Calculated properties

Q: What does PBEsol give for ZrTi3O8 (space group P2) (+1.6% uniaxial strain along [001])?
A: The hole mass (harmonic mean over directions) is 2.127 m_e, the energy relative to the unstrained cell is 2.024 meV/atom and the uniaxial stress, positive in tension is 3.835 GPa.

Task: estimate the PBE result for Sn1 Te4 W1 (space group P-6m2).
Answer: calculated band gap 0.00 eV

Q: What does PBE give for PtGe3SSe3 (space group R3m)?
A: The formation energy is -0.11 eV per atom.

Task: estimate the PBE result for Al2 C4 Nb3 Ti3 (space group P-3m1) ((10-10) in-plane biaxial strain of -3%).
Answer: volume 12.6 Å³ per atom

Q: What does PBEsol+D3 give for I6 Pb2 Zn1 (space group P3m1)?
A: The formation energy is -1.09 eV per atom.

As measured, AuZn (Pm-3m) has a volume of 16.23 Å³/atom (diffraction).
Task: estimate the MS2 result for B2 AuZn.
Answer: volume 15.3 Å³ per atom

Task: estimate the SevenNet-0 (machine-learned potential) result for C1 P4 Zr4 (space group I4/mmm) ((001) in-plane biaxial strain of +1.5%) (remark: without LO-TO splitting).
Answer: highest zone-center phonon frequency 362 cm⁻¹

Q: What does PBEsol give for ZrTiSi4 (space group F222) (+1.2% uniaxial strain along [100])?
A: The calculated band gap is 0.00 eV.